First-principles data

Compound  Symmetry  Case  measured  Functional  Remark  Ionization energy [eV]
zinc-blende GaP  F-43m  (110) surface, 7.8 Å film  ionisation energy = 6.01 eV ((110) face)  HSE06@PBE  -  5.82
HgSiN2 (11-20) surface  P3m1, No. 156  9.4 Å slab  -  DFT (LDA)  doubtful: the cells may differ in a second way, such as a distortion that only some of them made, so their differences needn't come from the stated change  5.00
Na2Au2TeSe  Amm2  (010) surface, 4.7 Å film  -  DFT (PBE)  -  3.78
zinc-blende AlAs  F-43m  (110) surface, 8.1 Å film  AlAs (F-43m): ionisation energy = 6 eV  DFT (LDA)  -  5.56
Cd2ZnCl6  C2/m, No. 12  isolated sheet, 2 ML  -  PBEsol+D3(BJ)  -  7.89
ordered Sn0.5Si0.5O2 (0 1 0) surface  Cmmm, No. 65  6.5 Å slab  -  DFT (PBE)  -  7.51
ordered In0.5Ga0.5Se  P3m1, No. 156  isolated sheet, 2 ML  -  PBE+D3(BJ)  -  5.66
B2AlP2As (11-20) surface  P3m1, No. 156  7.0 Å slab  -  hybrid DFT (HSE06)  -  5.89
TlGaSe2 (1 0 0) surface  I4/mcm, No. 140  11.7 Å slab  -  DFT (PBE)  -  5.44
ScInO3 (11-20) surface  R3c, No. 161  5.4 Å slab  -  DFT (r2SCAN)  -  6.73
InGaAlAs3  P3m1  (11-20) surface, 4.2 Å film  -  DFT (PBE)  -  5.32
Li3Al2GaO6  P31m  (10-10) surface, 9.3 Å film  -  HSE06@PBE  -  7.23
Ga3PAsSb (1 0 0) surface  Imm2, No. 44  8.2 Å slab  -  WC  -  4.69
In3PAsSb (0 1 0) surface  Imm2, No. 44  6.5 Å slab  -  DFT (PBEsol)  -  4.71
MoO3-II  P21/m, No. 11  isolated sheet, 3 ML  MoO3 (Pnma): ionisation energy = 9.5 eV  rev-vdW-DF2  -  8.68
beta-Ge3N4  P63/m  (0001) surface, 4.7 Å film  -  PBE0@PBE  -  7.32